Computed values

According to PET-OMat-S (machine-learned potential), Mg$_{3}$CdS$_{4}$ (P$\bar{4}$3m, no. 215) has an elastic Debye temperature of 304.4 K. According to DFT (PBEsol), a neutral Ag vacancy (site 2 of 3) in Pd$_{3}$Ag$_{2}$Al (C2/m, no. 12) (36-atom cell) has a density of states within about 0.4 eV of the Fermi level of 0.274 states/eV per atom. According to DFT (r2SCAN), the (110) surface plane of ZrTiPd (P4/mmm, no. 123) (9.0 Å film) has a mean distance to the nearest neighbour of 2.715 Å, a distance between the film's outermost nuclei of 6.837 Å and a shortest distance between two atoms of 2.623 Å. At the PBEsol+SOC level, 1T-TaS2 (P-3m1) (remark: doubtful: the cell's symmetry or starting geometry may have kept it from a lower structure) shows a density of states within about 0.4 eV of the Fermi level of 0.473 states/eV per atom. At the hybrid DFT (HSE06) level, Pb2CdO2I2 (C2/m) shows an electron effective mass of 0.43 electron masses. At the DD-r2SCANH level, Hg substituting for Cd (site 4 of 4) in Cd4Zn3Te7 (Imm2) (1 in 8) shows a calculated widest gap near the Fermi level of 1.598 eV and a calculated gap between filled and empty levels of 1.598 eV. According to r2SCAN+rVV10, a sheet of InAlS3 (Cmc21) (2 layers) has a cleavage energy of 0.28 J/m². At the DFT (r2SCAN) level, MgPd$_{4}$Zn$_{2}$Ga (P4/mmm, no. 123) shows a density of states within about 0.4 eV of the Fermi level of 0.297 states/eV per atom. At the DFT (r2SCAN) level, a neutral As vacancy (site 1 of 2) in B5P2As2Sb (R3m) (30-atom cell, from the pure elements) shows a formation energy of 5.83 eV. At the AM05 level, the (100) surface of In4GaAs2Sb3 (I-4m2) (8.9 Å film) (remark: doubtful: it includes the strain energy of another functional's geometry) shows a surface energy of 0.41 J/m². According to HISS, W substituting for I (site 2 of 4) in NaAuI4O12 (P1) (1 in 8) has a calculated widest gap near the Fermi level of 2.550 eV, a calculated gap between filled and empty levels of 2.550 eV, a net spin moment of the cell of 1 μB and a largest spin moment on one atom of 0.604 μB. Experimentally, undoped NaAuI4O12 (P1) has a band gap of 2.6 eV. At the hybrid DFT (HSE06) level, a neutral In vacancy (next to 12 Cu, 3 Hf and 1 In) in HfCu8In3 (P1) (36-atom cell, from the pure elements) (remark: doubtful: it includes the strain energy of another functional's geometry) shows a formation energy of 1.43 eV.